Simulation summary

We ran the study of a defect (r²SCAN+rVV10, along one configuration coordinate) on Cd on In's site in InGa2Te3 (space group C2/m) and found that its room-temperature width of the acceptor's emission band is 0.22 eV and its defect's Huang-Rhys factor is 7.5. When MgPtTe (space group F4̄3m) is calculated with r²SCAN+rVV10, the net magnetic moment is 0.0 μB per atom. We ran r²SCAN+rVV10 on the (331) surface of Ba6RuSn2 (space group Fm-3m) and found that its work function is 2.3 eV. When Zn₃BeAlAsS₄ (space group P1) is calculated with r²SCAN, the bulk modulus is 77 GPa. We ran r²SCAN on MgSi2O5 (space group P2/c) and found that its net magnetic moment is 0.0 μB per atom. We ran r²SCAN+rVV10 on GdHg8P15 (space group P3m1) and found that its density is 6.84 g/cm³, its energy above competing phases is 138 meV/atom, its cohesive energy is 2.67 eV/atom and its states at Fermi level is 0.02 per eV per atom. We ran a learned potential, on slabs that it relaxed and DFT didn't on Ti₃Ni₂Si (space group Fd3̄m) and found that its mean surface energy of the equilibrium shape, from slabs that a learned potential relaxed and DFT didn't is 2.57 J/m², its share of the equilibrium shape on its main form of face, from slabs that a learned potential relaxed and DFT didn't is 35 %, its flatness of the equilibrium shape, from slabs that a learned potential relaxed and DFT didn't is 1, its elongation of the equilibrium shape, from slabs that a learned potential relaxed and DFT didn't is 1 and its sphericity of the equilibrium shape, from slabs that a learned potential relaxed and DFT didn't is 0.98. We ran HSE on ordered GeSe₀.₇₅S₀.₂₅ (space group R3̄m) and found that its calculated least direct gap is 0.35 eV and its calculated band gap with spin-orbit coupling is 0.33 eV. As measured, GeSe0.75S0.25 (alloy, Pnma) has a band gap of 1.27 eV (nanostructure, diffuse reflectance). When ZrNbRh₆ (space group P6₃/mmc) is calculated with r²SCAN, the density is 11.25 g/cm³, the energy above competing phases is 13 meV/atom, the cohesive energy is 6.24 eV/atom and the states at Fermi level is 0.71 per eV per atom. We ran HSE on AgInV2O7 (space group C2) and found that its net magnetic moment is 0.0 μB per atom. When molybdenum diselenide (MoSe₂) (space group P6̄m2) is calculated with HSE06+D3, the formation energy is -0.7 eV per atom. Experiment gives MoSe2 (P63/mmc) a formation enthalpy of -234.2 kJ/mol (powder, 298.15 K, fluorine-combustion calorimetry). We ran r²SCAN on La₃Nb₃O₁₁ (space group Pnnn) and found that its volume is 13 Å³ per atom.